According to WC, BiCrSrCdSe6 (F-43m, No. 216) has a net magnetic moment μ of 0.26 μ_B/atom. At the LDA (VWN) level, intermetallic MnFePtNi (Pmmm, No. 47) shows a net magnetic moment μ of 1.72 μ_B/atom. At the PW91 level, iron silicide (Fe5Si3) (P63/mcm, No. 193) shows a net magnetic moment μ of 0.90 μ_B/atom. As measured, Fe5Si3 (P63/mcm) has a saturation moment per atom of 0.606 μB (D8_8 (Mn5Si3 type), 0 K). At the revTPSS level, Sr2IrPdO6 (I4/m) shows a net magnetic moment μ of 0.26 μ_B/atom. According to GGA-PBEsol, NiAs-type FeO (uniaxial strain ∥ [11-20]: +3%) has a net magnetic moment μ of 0.00 μ_B/atom. According to PW91, isoferroplatinum (FePt3) (remark: not the ground state) has a net magnetic moment μ of 1.08 μ_B/atom. In the lab, FePt3 (disordered fcc, Fm-3m) shows a saturation moment per atom of 1 μB (disordered by cold working, low temperature). At the SCAN level, barium iron niobium oxide (BaFe2NbO6) (R3, No. 146) shows a net magnetic moment μ of 0.00 μ_B/atom. At the GGA-PBE level, intermetallic LuNiIn2Al2 (Cmcm, No. 63) shows a net magnetic moment μ of 0.00 μ_B/atom. At the r²SCAN level, intermetallic GdPd3 (Pm-3m, No. 221) (-0.8% equibiaxial strain in (110)) shows a net magnetic moment μ of 1.81 μ_B/atom. In experiments on unstrained GdPd3 (cubic AuCu3 type, Pm-3m), the saturation moment per atom is 1.75 μB (1.8 K, isothermal magnetisation). According to r²SCAN, iron nickel oxide (FeNi2O3) (P-3m1, No. 164) has a net magnetic moment μ of 1.33 μ_B/atom. According to RPBE, intermetallic Mn3Fe4Ni (C2/m, No. 12) (remark: doubtful) has a net magnetic moment μ of 1.63 μ_B/atom. According to LDA, lanthanum manganese silicide (LaMnSi2) (Cmcm, No. 63) (-2% equibiaxial strain in (100)) has a net magnetic moment μ of 0.39 μ_B/atom. Experiment gives unstrained LaMnSi2 (Cmcm) a saturation moment per atom of 0.45 μB (powder, 4.2 K, magnetisation extrapolated to infinite field). According to WC, vanadium cobalt silicide (VCo2Si) (Fm-3m, No. 225) has a net magnetic moment μ of 0.68 μ_B/atom. According to GGA-PBE, intermetallic RuCoAl (Cmcm, No. 63) has a net magnetic moment μ of 0.68 μ_B/atom. According to LAK, FeAl (Pm-3m) has a net magnetic moment μ of 1.23 μ_B/atom. At the GGA-PBE level, La5Ni2Al3 (Cmcm) shows a net magnetic moment μ of 0.00 μ_B/atom.